| Crystal | Space group | System | measured | Functional | Remark | Theoretical VBM–CBM gap [eV] |
|---|---|---|---|---|---|---|
| Au5 Cr1 | No. 65 | -0.75% biaxial strain parallel to (001) | - | PBEsol+DMFT | - | 0.0 |
| Al2 Au2 S1 Se3 | No. 5 | - | - | DD-RSH-CAM | - | 2.8 |
| Ni4 Pd1 Pt1 | No. 216 | using the MnPdNi$_4$ cell parameters | - | mBEEF | - | 0.0 |
| As1 Ga4 P3 | No. 8 | - | GaP0.75As0.25 (alloy, F-43m): band gap = 2.12 eV (300 K, indirect, single-crystal epitaxial film, optical measurement) | HSE06 hybrid DFT | - | 2.0 |
| Hg1 S6 Te2 Zn7 | No. 156 | +3% biaxial strain parallel to (0001) | - | r2SCAN+SOC | - | 0.3 |
| Mg4 S1 Te3 | No. 160 | - | - | GW (G0W0 from HSE06) | - | 3.5 |
| Ba2 La1 O6 Ru1 | No. 148 | - | - | B1WC | not the ground state | 1.9 |
| At1 Be2 P1 | No. 122 | - | - | DFT (PBEsol) | - | 1.2 |
| Hg3ZnSe4 | I-42m | - | - | HSE06 hybrid DFT | - | 0.4 |
| Cu1 Ga1 Hg2 Te4 | No. 8 | - | - | HSE06 hybrid DFT | - | 0.2 |
| Mg3N2 | P63/mmc | - | Mg3N2 (anti-bixbyite, Ia-3): band gap = 2.8 eV | HSE06 hybrid DFT | - | 2.5 |
| Ga5AlP3As3 | P3m1 | - | - | HSE06 hybrid DFT | - | 1.8 |
| VPbO2 | R-3m | +3% uniaxial strain along [1-100], other dimensions held | - | r2SCAN meta-GGA | - | 0.0 |
| As2 La1 Pd2 Sr1 | No. 12 | - | - | HSE06 hybrid DFT | - | 0.0 |
| As2 Ge1 Zn1 | No. 5 | - | As2 Ge1 Zn1 (chalcopyrite, I-42d): band gap = 1.15 eV (at Γ) | vdW-DF-cx | - | 0.0 |
| Cd1 Mg1 S2 | No. 141 | - | - | HSE06 hybrid DFT | - | 1.8 |
| Au1 Cu1 Rh1 Y1 | No. 47 | using the YRhAuAg cell parameters | - | DFT (PBEsol) | - | 0.0 |
| Se3 Te1 V1 Zr1 | No. 156 | - | - | r2SCAN+rVV10 | - | 0.0 |
| Ni2 Ti3 Zn3 | No. 189 | using the Ti$_3$Ni$_2$Au$_3$ cell parameters | - | r2SCAN meta-GGA | - | 0.0 |
| Cu2 Ni1 Sc3 | No. 123 | - | - | HSE03 | - | 0.0 |
| CsCl-type RuAl | - | uniaxial strain ε = -3% along [111] | unstrained RuAl (Pm-3m): band gap = 0 eV (metallic, no gap) | PBEsol+DMFT | - | 0.0 |
| Co2 Ge1 Si1 V2 | No. 115 | - | - | HSE06 hybrid DFT | - | 1.5 |
| Pb4SeS2Te | Pmmm | - | - | optB88-vdW | - | 0.3 |
| ZnI2 | P-3m1 | on the lattice of ZnAt2 | unstrained ZnI2 (I41/acd): band gap = 4.75 eV | rVV10 | - | 1.7 |
| N1 Nb1 Ti1 | No. 129 | - | - | optB86b-vdW | - | 0.0 |
| Nb1 O4 Y1 | No. 36 | - | Nb1 O4 Y1 (C2/c): band gap = 4.1 eV | HSE06 hybrid DFT | - | 4.5 |
| Al1 Ca3 | No. 123 | using the Ca$_3$Mg cell parameters | - | HSE06 hybrid DFT | - | 0.0 |
| Ba1 Bi2 Na4 | No. 166 | - | - | GW (G0W0 from PBEsol) | - | 0.6 |
| S1 Se5 Sn1 Zr2 | No. 156 | - | - | MS2 | - | 0.6 |
| Cd3 In2 N8 P2 Zn1 | No. 1 | - | - | HISS | - | 2.5 |
| CuNiZn2 | P4/mmm | - | - | HSE03 | - | 0.0 |
| F1 La1 S1 | No. 194 | - | F1 La1 S1 (tetragonal, PbFCl type, P4/nmm): optical gap = 3.0 eV (diffuse reflectance) | HSE06 hybrid DFT | - | 2.9 |